First-principles data

cubic Zn₆Fe [Fm-3m], +1% biaxial strain in the (111) plane
functional: DFT-r2SCAN
remark: doubtful
largest spin moment on one atom: 2.145 μB

rhombohedral RuLiO₃ [R-3]
functional: DFT-HSE06
calculated smallest direct gap: 0.274 eV

triclinic InLi₇ [P-1]
functional: HISS
lowest optical phonon at the zone centre (negative if imaginary): 84.55 cm⁻¹

tetragonal Al₂Ir₃Ta [P4/mmm], at 5 GPa
functional: DFT (LDA)
density of states within about 0.2 eV of the Fermi level: 0.253 states/eV per atom

Rb4CsH5 [R-3m]
functional: DFT-HSE06
calculated smallest direct gap: 3.691 eV

Zr2Fe8SiGe3 [Amm2], spins alternating (100) planes
functional: DFT-r2SCAN
density of states within about 0.4 eV of the Fermi level: 0.728 states/eV per atom
largest spin moment on one atom: 2.447 μB
energy relative to the ferromagnetic start: 98.65 meV per Fe atom

orthorhombic Zn₂Be₂STe₃ [Pmm2]
functional: PBEsol+U
volume: 22.4 Å³/atom

orthorhombic Zn₂AgMgTe₄ [Ama2]
functional: rev-vdW-DF2
remark: doubtful: it includes the strain energy of another functional's geometry
formation energy: -0.37 eV/atom

orthorhombic BiLu₅Te₄ [Immm]
functional: DFT-HSE06
density of states within about 0.2 eV of the Fermi level: 0.426 states/eV per atom

Fe2Ni9Si [P4/mmm]
functional: DFT-r2SCAN
density of states within about 0.4 eV of the Fermi level: 0.584 states/eV per atom
spin polarisation near the Fermi level: -48.98 %
shear modulus (Hill average): 110.5 GPa
Young's modulus (Hill average): 284.2 GPa
elastic constant C11: 316.5 GPa
elastic constant C12: 175.5 GPa

trigonal ordered In₀.₅Ga₀.₅N [P-3m1]
functional: DFT-HSE06
calculated band gap: 1.51 eV
lab value: In0.5Ga0.5N (alloy, wurtzite, P63mc): band gap = 1.75 eV (film, 295 K, optical absorption)

triclinic GaPdF₆ [P-1]
functional: PET-MAD-S 1.6 (machine-learned potential)
lowest optical phonon at the zone centre (negative if imaginary): 137.9 cm⁻¹

tetragonal GaNaS₂ [I-42d]
functional: PET-OMat-S (machine-learned potential)
volume: 23.7 Å³/atom

2H-TaS₂, +1% biaxial strain in the (0001) plane
functional: r²SCAN+D3(BJ)
volume: 19.6 Å³/atom
lab value: unstrained TaS2 (P63/mmc): volume = 19.18 Å³/atom (diffraction)

orthorhombic Mn₂CdSSe₂ [Imm2]
functional: MACE-MPA-0 (machine-learned potential)
remark: not the ground state
bulk modulus: 44 GPa

CsCl-type RuTi
functional: DFT-r2SCAN
lattice constant a: 3.070 Å
density: 8.551 g/cm³
mean distance to the nearest neighbour: 2.658 Å
shortest distance from Ru to its first shell of neighbours: 2.658 Å
longest distance from Ru to its first shell of neighbours: 2.658 Å
lab value: a = 3.07 Å (B2)

rhombohedral AlCu [R-3m]
functional: DFT-r2SCAN
volume: 13.3 Å³/atom
lab value: AlCu (C2/m): volume = 14.03 Å³/atom (diffraction)

hexagonal In₆CuSb₂ [P-62m]
functional: SG4
formation energy: 0.03 eV/atom

tetragonal Zn₂CoMn [I4/mmm], at 3 GPa
functional: vdW-DF
density of states within about 0.2 eV of the Fermi level: 0.496 states/eV per atom
mean Fermi velocity: 4.366 10⁵ m/s
spin polarisation near the Fermi level: -38.91 %
largest spin moment on one atom: 3.340 μB

Al4Bi2SeS [I-4m2]
functional: DFT-HSE06
calculated band gap: 0.00 eV

trigonal VNbTaN₃ [P3m1], +0.5% biaxial strain in the (0001) plane
functional: DFT-r2SCAN
lattice constant a: 2.905 Å
lattice constant c: 8.392 Å
density: 9.928 g/cm³
mean distance to the nearest neighbour: 2.167 Å
shortest distance from N to its first shell of neighbours: 2.119 Å
longest distance from N to its first shell of neighbours: 2.224 Å

Cu6SnMoS8 [F-43m], at 8 GPa
functional: DFT-r2SCAN
hole mass (harmonic mean over directions): 0.486 m_e

cubic Ir₃Fe [Pm-3m], +2.25% uniaxial strain along [110], other dimensions held
functional: DFT-r2SCAN
calculated band gap: 0.00 eV

monoclinic Cr₂Ti₂C₃ [C2/m]
functional: SevenNet-l3i5 (machine-learned potential)
remark: without LO-TO splitting
highest zone-center phonon: 682 cm-1

cubic TaNaF₆ [Fm-3m], +1% biaxial strain in the (111) plane
functional: DFT-HSE06
lattice constant a: 8.431 Å
density: 3.526 g/cm³
mean distance to the nearest neighbour: 1.957 Å
shortest distance from Ta to its first shell of neighbours: 1.906 Å
longest distance from Ta to its first shell of neighbours: 1.906 Å
strain normal to the (111) plane: -1.381 %
lab value: unstrained TaNaF6 (Fm-3m): a = 8.28 Å (powder X-ray diffraction)

tetragonal CoPt₃V₄ [P4/mmm]
functional: DFT-PBEsol
density of states within about 0.2 eV of the Fermi level: 1.400 states/eV per atom

orthorhombic Au₂V [Cmcm], -1.5% uniaxial strain along [100]
functional: PBEsol+DMFT
largest lasting moment of a d shell in the paramagnet: 2.262 μB
largest instantaneous moment of a d shell: 2.757 μB

orthorhombic Al₄CO₄ [Cmc2₁], -1% uniaxial strain along [100]
functional: DFT-HSE06
longest distance from C to its first shell of neighbours: 1.951 Å
mean transverse strain: 0.351 %

tetragonal ZrHfSi₂O₈ [P422]
functional: DFT-PBEsol
formation energy: -3.10 eV/atom

cubic UNaK₂F₆ [Fm-3m]
functional: SOGGA
remark: doubtful: it includes the strain energy of another functional's geometry
formation energy: -2.82 eV/atom

rhombohedral SbGaF₆ [R-3]
functional: DFT-r2SCAN
remark: doubtful: two programs disagree under PBEsol
mean distance to the nearest neighbour: 1.940 Å

cubic PdK₂F₆ [Fm-3m]
functional: DFT-PBEsol
remark: without LO-TO splitting
highest zone-center phonon: 604 cm-1